In$_2$Te$_2$BrI in Cm, No. 8; LDA; V/N: 35 Å^3/atom
Ca$_3$Al$_2$Te$_6$ (calcium aluminum telluride) in R3, No. 146, -1% biaxial strain in the (0001) plane; PBEsol; V/N: 36 Å^3/atom
MgZn$_3$S$_4$ (magnesium zinc sulfide) in Amm2, No. 38; SevenNet-0 (machine-learned potential); V/N: 21 Å^3/atom
BiTeS in P1; PBEsol; V/N: 30 Å^3/atom
Si$_2$CGe in P6$_3$mc, No. 186, -0.75% biaxial strain in the (0001) plane; PET-OMAD-S (machine-learned potential); V/N: 15 Å^3/atom
intermetallic Sc$_2$PdRh in P4/mmm, No. 123; vdW-DF-cx; V/N: 17 Å^3/atom
intermetallic YScCu in I4mm, No. 107; HSEsol; V/N: 22 Å^3/atom
body-centered cubic sulfur hexafluoride; r²SCAN+D3(BJ) (remark: doubtful: two programs disagree under rev-vdW-DF2); V/N: 13 Å^3/atom [lab value: SF6 (C2/m): volume = 12.64 Å³/atom (diffraction)]
idealized high-cristobalite gallium phosphate; PBEsol; V/N: 19 Å^3/atom [lab value: GaPO4 (P3121): volume = 12.74 Å³/atom (293 K, diffraction)]
HCl in Cmc21, at 1 GPa; r²SCAN+D3(BJ); V/N: 17 Å^3/atom [lab value: HCl (Cmc21) at ambient pressure: volume = 19.77 Å³/atom (diffraction)]
intermetallic Mg$_4$IrCuSn$_2$ in P$\bar{6}$m2, No. 187; MS-PBEl; V/N: 19 Å^3/atom
Na2SrGeBr6 in R3; LDA; V/N: 29 Å^3/atom
Ga$_4$AlSb$_4$As in I$\bar{4}$m2, No. 119; MACE-MPA-0 (machine-learned potential); V/N: 29 Å^3/atom
intermetallic Hf$_3$TiPd$_2$ in P4mm, No. 99, -0.8% biaxial strain in the (001) plane; TM; V/N: 18 Å^3/atom
YZrZn2 in Fm-3m; TM; V/N: 20 Å^3/atom
Y2O2Te in I4/mmm, at 5 GPa; LDA; V/N: 17 Å^3/atom
Mg$_2$Zn$_2$S$_3$Te in Amm2, No. 38, at 3 GPa; PBEsol; V/N: 22 Å^3/atom
Mg$_2$CdZn$_3$Te$_6$ (magnesium cadmium zinc telluride) in P3m1, No. 156, +0.8% biaxial strain in the (0001) plane; PBEsol; V/N: 31 Å^3/atom
Ti$_4$N$_3$ (titanium nitride) in Cmmm, No. 65, -2.25% uniaxial strain along [010]; MACE-MPA-0 (machine-learned potential); V/N: 11 Å^3/atom
intermetallic SrZrCo$_2$ in P4/mmm, No. 123; PBEsol; V/N: 18 Å^3/atom
BaSr$_3$Ni$_4$Si$_4$ (barium strontium nickel silicide) in I4mm, No. 107; r2SCAN; V/N: 24 Å^3/atom
Cu2Sb-type manganese aluminum germanide in P4/nmm, No. 129; rev-vdW-DF2; V/N: 15 Å^3/atom [lab value: volume = 15.15 Å³/atom (diffraction)]
MgZn$_2$Te$_3$ (magnesium zinc telluride) in Cmc2$_1$, No. 36; PBEsol; V/N: 30 Å^3/atom
Ni5Al3 in Cmmm, +3% biaxial strain in the (010) plane; HSE06; V/N: 12 Å^3/atom
intermetallic Mg$_3$Y in Pm$\bar{3}$m, No. 221; rev-vdW-DF2; V/N: 25 Å^3/atom
intermetallic PtCuAl in Imm2, No. 44; HSE06; V/N: 14 Å^3/atom
YFe2Ga2C in P4/mmm, +3% biaxial strain in the (001) plane; optB88-vdW; V/N: 14 Å^3/atom
intermetallic WCoCu in Imm2, No. 44; optB88-vdW; V/N: 13 Å^3/atom
In$_2$GaN$_3$ (indium gallium nitride) in P3m1, No. 156; LDA; V/N: 14 Å^3/atom
SbGa$_4$As$_5$ in R3m, No. 160; GFN1-xTB (tight binding); V/N: 25 Å^3/atom
BaSnSeTe in Pmm2, No. 25; HSE06; V/N: 38 Å^3/atom
Sr$_2$RuAlO$_6$ (strontium ruthenium aluminum oxide) in Fm$\bar{3}$m, No. 225, +1% biaxial strain in the (001) plane; PBEsol (remark: not the ground state); V/N: 11 Å^3/atom